## strontium nitride hydride (R-3m, rhombohedral), (10-10) slab, 5.4 Å thick layer
HSE results
theoretical smallest direct gap: 0.785 eV

## cesium potassium sodium telluride CsKNa$_{2}$Te$_{2}$ (P-3m1, trigonal), (10-10) slab, 4.6 Å thick layer
HSE results
theoretical smallest direct gap: 1.586 eV

## SnPtS$_{2}$Se$_{2}$ (Cm, monoclinic)
LDA results
theoretical smallest direct gap: 1.072 eV

## sodium tin selenide Na$_{4}$SnSe$_{4}$ (P-42$_{1}$c, tetragonal)
HSE12 results
theoretical smallest direct gap: 2.797 eV

## Ba$_{2}$HgO$_{2}$Br$_{2}$ (C2/m, monoclinic), (010) slab, 10.6 Å thick layer
HISS+SOC results
theoretical smallest direct gap: 4.904 eV

## HgPb2Br4 (C2/m), (001) surface, 14.4 Å film
HSE12s results
theoretical smallest direct gap: 2.770 eV

## 14H-lead diiodide (P3m1, trigonal), 2D slab, 3-layer slab
HISS results
theoretical smallest direct gap: 3.306 eV
experiment: PbI2 (R-3m): band gap = 2.98 eV (film, 1 layer, scanning tunnelling spectroscopy)

## GeBi$_{2}$S$_{2}$Te$_{2}$ (R3m, rhombohedral), 2D slab, 1-layer-thick film
rVV10 results
theoretical smallest direct gap: 0.938 eV

## magnesium cadmium zinc selenide MgCdZnSe$_{3}$ (Imm2, orthorhombic), (010) slab, 8.3 Å thick layer
HISS results
theoretical smallest direct gap: 3.164 eV

## lutetium digermanate (C2/m, monoclinic), (110) slab, 16.1 Å thick layer
HSE results
theoretical smallest direct gap: 5.315 eV

## In$_{2}$TeS (R3m, rhombohedral), 2D slab, 3-layer slab
HSE06+D3 results
theoretical smallest direct gap: 0.940 eV

## Al3AsSb2 (P63mc), (10-10) surface, 3.7 Å film
HSEsol results
theoretical smallest direct gap: 2.198 eV